r²SCAN+rVV10 run on Ba4CoCuO6 (C2/m) finished: atomic volume = 17 Å³ per atom
r²SCAN run on Fe1 V2 (#69) (remark: doubtful) finished: atomic volume = 13 Å³ per atom
HISS run on CoCuAl2 (Pmc21) (remark: doubtful) finished: atomic volume = 12 Å³ per atom
optPBE-vdW run on Pb2 S2 Se1 Sn1 (#156) finished: atomic volume = 28 Å³ per atom
r²SCAN run on Ca2 Hf1 S4 (#139) finished: atomic volume = 24 Å³ per atom
r²SCAN run on GaAlB2N4 (Amm2), +0.8% biaxial strain in the (001) plane finished: atomic volume = 8 Å³ per atom
PBEsol+D3 run on In3 P3 S3 Tl2 (#6) finished: atomic volume = 26 Å³ per atom
AM05 run on CrB₄ (chromium tetraboride) (#71) finished: atomic volume = 7 Å³ per atom; vs experiment: volume = 7.48 Å³/atom (293 K, diffraction)
PET-OMAD-S (machine-learned potential) run on Al2 As3 In2 Sb1 (#38) finished: atomic volume = 27 Å³ per atom
HSEsol+SOC run on LiI (lithium iodide) (#194) finished: atomic volume = 31 Å³ per atom; vs experiment: LiI (Fm-3m): volume = 27.00 Å³/atom (diffraction)
AM05 run on Ag1 Sr2 (#58) finished: atomic volume = 41 Å³ per atom
PET-OMAD-S (machine-learned potential) run on Al2 Ga2 P3 Sb1 (#156) finished: atomic volume = 22 Å³ per atom